DFT results

orthorhombic FeB4, (001) plane strained biaxially by +3%
functional: PET-OMat-S (machine-learned potential)
V/N: 7 Å^3/atom
experiment: unstrained FeB4 (Pnnm): volume = 7.28 Å³/atom (diffraction)

IrPt3Ge4 in C2/m, monoclinic
functional: WC
calculated band gap: 0.0 eV

Hg2ZnMg3S4Se2 in P1, triclinic
functional: HSE06
calculated band gap: 2.5 eV

Al6Zn6ScY2 in Fmmm, orthorhombic, uniaxial strain ∥ [001]: -1.2%
functional: PET-OMat-S (machine-learned potential)
V/N: 18 Å^3/atom